First-principles data

1. WTi$_2$S$_2$Se$_4$ in Cm: HSE06+D3(BJ) formation energy -1.0 eV/atom
2. CaZnTa2N2O4 in I-42m: MACE-MPA-0+D3(BJ) (machine-learned potential) formation energy -2.0 eV/atom
3. GaAl4As5 in Cm: PET-MAD-S 1.6 (machine-learned potential) formation energy -0.6 eV/atom
4. Ti$_2$WAl$_3$ in Cmmm: HSE06 lowest optical phonon at the zone centre (negative if imaginary) 177.6 cm⁻¹
5. Be$_3$Hg$_2$ZnSe$_6$ in P3m1, on the lattice of Be3Hg2ZnS6: HSE06 computed smallest direct gap 1.006 eV
6. Ba2Cd in C2/m: HISS computed band gap 0.0 eV
7. Ta$_2$SiP$_3$ in P$\bar{4}$m2, on the lattice of Hf2SiP3: PBEsol resistivity times mean free path, ρλ (along c) 49.99 10⁻¹⁶ Ω m²
8. AlZrZnSn in Pmmm: PBEsol resistivity at 300 K 21 μΩ cm
9. Mg$_4$SSe$_3$ in Pm$\bar{3}$m, at 3 GPa: HSE06 computed band gap 2.9 eV
10. Mg$_4$Ta$_2$O$_9$ in P6$_3$/m: r2SCAN electron effective mass 1.03 m_e
11. SrAg$_2$S$_2$ in I4$_1$/amd, -1% uniaxial strain along [110]: M08-SO computed smallest direct gap 4.800 eV
12. TaAu in P4/nmm: EAM (force field) (remark: doubtful: it relaxed to a cell whose proportions differ from the given one's by over 8%; without LO-TO splitting) highest zone-center phonon 138 cm-1
13. ZnGa2GeN4 in Pmm2: PBEsol volume 11 Å³/atom
14. 2H-YCuO$_2$ in P6$_3$/mmc, -0.5% biaxial strain in the (0001) plane: PBEsol (remark: without LO-TO splitting) highest zone-center phonon 730 cm-1
15. Zr$_2$InB$_2$ in Cmmm: r2SCAN density of states within about 0.2 eV of the Fermi level 0.323 states/eV per atom, Drude plasma energy (mean over directions) 4.222 eV, resistivity times mean free path, ρλ (mean over directions) 16.75 10⁻¹⁶ Ω m²
16. stannite Cu2CdGeSe4 in I-42m, +1.6% uniaxial strain along [100]: PBEsol (remark: without LO-TO splitting) highest zone-center phonon 259 cm-1 [measured: unstrained Cu2CdGeSe4 (Pmn21): highest zone-centre phonon = 277 cm⁻¹ (powder, 295 K, micro-Raman)]
17. LiSc2NbO6 in R3, +1.5% biaxial strain in the (0001) plane: PBEsol (remark: without LO-TO splitting) highest zone-center phonon 707 cm-1
18. BeOsGe in I4mm: PBEsol (remark: doubtful) hole mass (harmonic mean over directions) 0.186 m_e
19. V$_6$WMo in Amm2: HSE06 density of states within about 0.2 eV of the Fermi level 1.004 states/eV per atom
20. Ti4CdAg in P4/mmm: r2SCAN formation energy -0.1 eV/atom
21. MgGa$_2$Te$_4$ in P$\bar{4}$2m: PBEsol lowest optical phonon at the zone centre (negative if imaginary) 49.90 cm⁻¹
22. CdSe in R3m, -3% uniaxial strain along [1-100], other dimensions held: Stillinger-Weber (force field) lowest optical phonon at the zone centre (negative if imaginary) 41.05 cm⁻¹
23. MgIn2Se2Te2 in P1: PBEsol formation energy -0.6 eV/atom
24. In$_2$B$_2$P$_3$As in P$\bar{4}$m2: TPSS density of states within about 0.2 eV of the Fermi level 0.113 states/eV per atom